DFT results

formula; symmetry; theory; result; measured
GeO3Sr; P21/c; r²SCAN; bulk modulus B0 52 GPa; GeO3Sr (Pm-3m): bulk modulus 203 GPa (powder, synchrotron X-ray diffraction at 22-55 GPa)
Pd4PtZr2; C2/m; r²SCAN; Fermi-level density of states g(EF) in the presence of SOC 0.35 per eV per atom; -
CrFe3; Immm; r²SCAN; "imaginary dielectric function ε2 (interband only) at 3 eV 26; imaginary dielectric function ε2 (interband only) at 5 eV 7.2"; -
SrVO3Cl; Pnma; r²SCAN; r2SCAN gap without SOC 2.32 eV; -
CrInTe2; R3m; r2SCAN+rVV10; volume 27.2 Å³ per atom; -
Ag2AlS6Ti2; C2/m; r²SCAN; largest magnetic moment from the spin density integrated over an atomic sphere 0.39 μB; -
CuMg14O16Zn; Pmmm; r²SCAN; formation energy -2.73 eV/atom; -
RbLuCoO3; Cmcm; HSE; magnitude of the largest Co magnetic moment within atomic spheres 2.40 μB; -